At the r²SCAN+D3(BJ) level, Pt$_{3}$S$_{3}$Se$_{5}$Sn (space group Pm, monoclinic) shows a shortest Pt nearest-neighbour distance of 2.404 angstrom and a maximum distance from Pt to its first-shell neighbors of 2.522 angstrom.

At the DFT-PBEsol level, Mg4Mn3S6Se (space group R3m) (on the lattice of Mg4Hg3S6Se) shows a net magnetic moment μ of 1.07 μ_B/atom.

According to rVV10, C$_{7}$H$_{5}$As (space group Pc, monoclinic) has a bulk modulus B$_{0}$ of 9 GPa.

According to PBEsol+DMFT, InMn$_{7}$N$_{2}$ (space group P4/mmm, tetragonal) has a highest long-lived on-site d-electron moment in the paramagnetic (PM) phase of 2.187 μ_B and a maximum short-time (τ = 0) d-shell moment of 2.858 μ_B.

According to PET-OMAD-S (machine-learned potential), Te$_{4}$TiZn$_{2}$ (space group I$\bar{4}$2m, tetragonal) has a frequency of the lowest Γ-point optical mode (negative values denote imaginary frequencies) of 46.34 1/cm.

According to OFR2, Zr3TaMo8 (space group R3m) has a near-Fermi-level density of states (DOS, window half-width ≈ 0.4 eV) of 0.631 states/eV per atom.

According to DFT-r2SCAN, Sn$_{3}$Ti$_{4}$V (space group I4/mmm, tetragonal) has a near-Fermi-level density of states (DOS, window half-width ≈ 0.2 eV) of 0.663 states/eV per atom, a DOS spin polarization near E$_{F}$ of 14.13 %, an isotropic shear modulus μ (Hill approximation) of 45.63 GPa, an E$_{VRH}$ of 120.1 GPa, a second-order elastic constant C$_{11}$ of 143.0 GPa and a second-order elastic constant C$_{12}$ of 116.9 GPa.

According to TM, Ba$_{2}$FeO$_{6}$Pb (space group Fm$\bar{3}$m, cubic) (remark: not the ground state) has a net magnetic moment μ of 0.34 μ_B/atom.

According to DFT (LDA), chalcopyrite AgAlTe$_{2}$ has an enthalpy of formation of -0.24 eV per atom.

At the DFT-r2SCAN level, Ba$_{3}$C$_{3}$N$_{3}$Rh (space group P6$_{3}$/m, hexagonal) (P = 4 GPa) shows an average volume per atom of 20.2 Å³/atom.

According to r²SCAN+D3(BJ), P (space group R$\bar{3}$m, rhombohedral) (-1.2% [0001] uniaxial strain) has an average volume per atom of 25.4 Å³/atom. In the lab, unstrained P (Cmce) shows a volume of 19.03 Å³/atom (293 K, diffraction).

According to HSEsol, Al$_{2}$Fe$_{9}$Ga (space group C2/m, monoclinic) (C2/m ordered phase) (remark: doubtful: the cells may be in different spin or electronic states, so their differences needn't come from the stated change) has a net magnetic moment μ of 2.00 μ_B/atom.

At the AM05 level, MnFe2Pt9 (space group P4/mmm) (remark: not the ground state) shows a net magnetic moment μ of 1.09 μ_B/atom.

According to DFT-PBEsol, VCo6Ge (space group P4/mmm) (-1.5% biaxial strain in the (001) plane, other dimensions held) has a net magnetic moment μ of 0.54 μ_B/atom.

At the DFT-r2SCAN level, F$_{6}$Hg$_{2}$Sn (space group P$\bar{6}$2m, hexagonal) shows an average volume per atom of 16.1 Å³/atom.

According to r²SCAN+rVV10, GaSTeTl (space group P3m1, trigonal) has a calculated energy band gap of 0.00 eV.

According to HSE06+D3(BJ), C12H16Cl2AuN4O2 (space group P-1) (+0.8% isotropic strain within the (001) plane) has an average volume per atom of 10.3 Å³/atom.

At the DFT-r2SCAN level, CsPbI2Br (space group Pmmm) shows an enthalpy of formation of -1.39 eV per atom.

According to DFT-PBEsol, Al$_{4}$InPSb$_{4}$ (space group I$\bar{4}$, tetragonal) (P = 1.5 GPa) has an average volume per atom of 27.2 Å³/atom.

At the DFT (LDA) level, H$_{7}$Rb$_{3}$Si (space group P4/mbm, tetragonal) shows an orientationally averaged effective hole mass (harmonic average) of 1.294 mₑ.

According to r²SCAN+D3(BJ)+SOC, ZrTa2WC4 (space group C2/m) has an enthalpy of formation of -0.61 eV per atom.

At the TM level, Al$_{6}$In$_{2}$N (space group Fm$\bar{3}$m, cubic) shows an average volume per atom of 16.3 Å³/atom.

According to DFT-r2SCAN, AgO$_{2}$Y (space group P6$_{3}$/mmc, hexagonal) has a calculated lowest direct band-gap energy E$_{dir}$ of 3.229 eV.

At the r²SCAN+D3(BJ) level, CrS2 (space group Fmm2) shows a calculated lowest direct band-gap energy E$_{dir}$ of 0.995 eV.